Simulation summary

| Compound | Symmetry | Case | observed | Functional | Remark | Result |
|---|---|---|---|---|---|---|
| NiFe | R3̄m | (101̄0)-oriented surface, slab thickness = 5.0 Å | - | PBEsol | - | N(E) within ~0.2 eV of E_F 1.086 states/eV per atom; DOS spin polarization near E_F -67.99 %; max. atomic spin moment m_s 2.864 μB |
| NiPtAs₄ | P2₁/c | - | - | r²SCAN | - | N(E) within ~0.4 eV of E_F 0.155 states/eV per atom; G_H 87.23 GPa; Young's modulus (Voigt–Reuss–Hill average) 215.7 GPa; mixing energy relative to PtAs₂ and NiAs₂ in the Pa3̄ structure 14.18 meV atom⁻¹; ν_H 0.236; polycrystalline P-wave velocity 5.299 km s⁻¹ |
| Cd2As3I | C2/c | - | - | PBEsol | - | minimum interatomic distance 2.426 angstrom |
| PbSnO2 | P21/m | - | - | rev-vdW-DF2 | - | formation energy from the elements -1.36 eV per atom |
| Na5Cl4Br | C2/m | K substituting for Na (site 3 of 3), 1 in 15 | - | r²SCAN | - | lattice parameter a 6.996 angstrom; lattice parameter b 4.042 angstrom; cell length c 16.65 angstrom; ⟨d_NN⟩ (dopant site, 6-fold coordination) 3.049 angstrom; per-atom volume change ΔV/V_0 2.789 % |
| SnGe4Si | Imm2 | - | - | PET-OMat-S (machine-learned potential) | - | frequency of the lowest Γ-point optical mode (negative values denote imaginary frequencies) 60.55 cm-1 |
| Ti₃CN₂ | Immm | (001)-oriented surface, slab thickness = 13.5 Å | - | PET-OMAD-S (machine-learned potential) | - | surface energy γ 2.82 J/m2 |
| GeSi₂N₄ | Pm | V_N× defect (site 2 of 8), supercell of 28 atoms | - | PBEsol | doubtful: the moment doesn't fit the electron count, so bands are partly filled on this k-mesh | computed maximum bandgap in the neighbourhood of the Fermi energy 1.015 eV; computed energy separation between the highest filled and lowest empty states 0.000 eV |
| C49 titanium disilicide | Cmcm | - | density 3.9 g/cm³ (C49); TiSi2 (Cmcm): a = 3.55, b = 13.49, c = 3.55 Å (film, X-ray diffraction, on the paper's own axes) | PBEsol | - | lattice parameter a 3.517 angstrom; lattice parameter b 13.35 angstrom; cell length c 3.555 angstrom; mass per unit volume 4.142 g/cc; mean NN distance 2.485 angstrom; minimum interatomic distance 2.392 angstrom |
| Ti₂SiGe | C2/m | In_Si defect, dopant: In, 14.3% | - | LDA | - | N(E) within ~0.4 eV of E_F 0.686 states/eV per atom |
| Cu₃In₂AlO₆ | C2/m | (100)-oriented surface, slab thickness = 5.1 Å | - | PBEsol | - | E_vac − E_VBM 5.52 eV |
| WMoSe₂Te₂ | P3m1 | P_Se defect (site 1 of 4), site fraction 1/12 | - | rev-vdW-DF2 | - | computed energy separation between the highest filled and lowest empty states 0.000 eV |
| NbWSSe₃ | P3m1 | As_Se defect (site 1 of 3), site fraction 1/12 | - | PBE+D3(BJ) | - | lattice parameter a 3.312 angstrom; cell length c 12.46 angstrom; ⟨d_NN⟩ (dopant site, 3-fold coordination) 2.641 angstrom; per-atom volume change ΔV/V_0 -0.618 % |
| scandium orthoaluminate (ScAlO₃) | R32 | Zn_Al defect, site fraction 1/8 | - | LDA | doubtful: it includes the strain energy of another functional's geometry | substitutional energy 6.00 eV |
| Co₃Zn₂ | P3m1 | Al_Co defect (site 3 of 6), dopant: Al, 16.7% | - | PBEsol | - | N(E) within ~0.4 eV of E_F 0.830 states/eV per atom; DOS spin polarization near E_F -40.01 %; max. atomic spin moment m_s 1.616 μB |
| CoPtNi | P3m1 | Cu substituting for Ni, 25% Cu | - | AM05 | - | N(E) within ~0.4 eV of E_F 1.100 states/eV per atom; DOS spin polarization near E_F -66.93 %; net spin magnetic moment per cell 10.26 μB; max. atomic spin moment m_s 1.903 μB |
| Ga₂Al₃Sb₅ | R3m | Sb_Ga× defect (site 1 of 2), supercell of 30 atoms | - | PBE+D3(BJ) | doubtful | net spin magnetic moment per cell 0.213 μB; max. atomic spin moment m_s 0.067 μB |
| InGa₃As₂Sb₂ | P3m1 | - | - | PBE | - | mass per unit volume 5.241 g/cc; mean NN distance 2.600 angstrom; lattice parameter a 4.292 angstrom; cell length c 14.25 angstrom; average distance d_avg from Ga to the 4 nearest atoms 2.616 angstrom; average distance d_avg from In to the 4 nearest atoms 2.741 angstrom |
| copper indium selenide (CuInSe₂) | R3m | - | CuInSe2 (chalcopyrite, I-42d): bulk modulus 62 GPa | PET-OMat-S (machine-learned potential) | - | incompressibility 50 GPa |
| Hf₃Zr₂N₅ | Immm | V_Hf× defect (site 1 of 2), supercell of 30 atoms | - | PBEsol | - | average outward displacement of the defect's nearest neighbors 0.093 angstrom; maximum atomic displacement in the host lattice 0.102 angstrom |
| TiV₂TaO₈ | Pm | - | - | MACE-MPA-0 (machine-learned potential) | - | G_H 44.87 GPa; Young's modulus (Voigt–Reuss–Hill average) 123.5 GPa; Γ-point frequency of the computational cell's topmost phonon branch 739.1 cm-1; ν_H 0.377; polycrystalline P-wave velocity 6.300 km s⁻¹; transverse wave speed c_T in a polycrystalline solid 2.803 km s⁻¹ |
| InGa4Sb5 | Cm | neutral Ga-on-Sb antisite (site 5 of 5), 30-atom cell | - | PBEsol | - | average outward displacement of the defect's nearest neighbors -0.191 angstrom; maximum atomic displacement in the host lattice 0.262 angstrom |
| In₂GaTe₂Se | P3m1 | - | - | PET-OMAD-S (machine-learned potential) | - | C44 20.28 GPa |
| Y₂GeSiO₇ | Cm | Si_Ge× defect, relative to the pure elements, supercell of 55 atoms | - | PBEsol | - | formation enthalpy -3.53 eV |